[the study of doping limits (r2SCAN+rVV10, against HSE06's band edges)] scandium carbide Sc₄C₃ (space group I-43d, cubic): n-type doping limit below the CBM = -0.33 eV, p-type Fermi-level pinning energy above the valence-band maximum = -0.50 eV, lower of the n-type and p-type doping limits = -0.50 eV
[r²SCAN] intermetallic Zr₂Be₂In (space group P-3m1, trigonal): formation energy = 0.20 eV per atom
[r2SCAN+rVV10] SrAu₂GeSe₄ (space group C222₁, orthorhombic): magnetization M = 0.00 μB/atom
[HSE06+D3] beta-germanium diselenide: formation energy = -0.28 eV per atom; vs experimental value: formation enthalpy = -102 kJ/mol (by combustion calorimetry in fluorine)
[r²SCAN] ErAsSe (space group Pnma, orthorhombic), neutral Se vacancy (V_{Se}) (remark: 4f moments left out): vacancy-induced change in total magnetic moment = 0.00 μ_B
[r2SCAN, against HSE06's band edges] germanium-I, substitutional Fe dopant (Fe_{Ge}): acceptor level position above Ev = 0.23 eV, ionisation energy of the defect's deepest level with respect to the closer band edge = 0.23 eV
[r²SCAN] platinum silicide Pt₃Si₂ (space group Cmcm, orthorhombic), (110) surface: surface energy = 1.22 J/m²
[r2SCAN+rVV10] KTl₂BSe₃ (space group P2₁/m, monoclinic): atomic volume = 27.5 Å³ per atom
[r2SCAN+rVV10] Bi24TcAs7S48 (space group P1) (remark: the magnetic order is undecided): magnetization M = 0.03 μB/atom
[DD-RSH-CAM with spin-orbit coupling] Mg₄Sb₂O₉ (space group P-3c1, trigonal): calculated Eg^dir − Eg (DD-RSH-CAM) = 0.00 eV
[r2SCAN+rVV10] 2H-vanadium diselenide, (0001) surface: surface energy = 0.18 J/m²
[r²SCAN] intermetallic CaRhSn₂ (space group Cmcm, orthorhombic), (170) surface: surface energy = 0.82 J/m²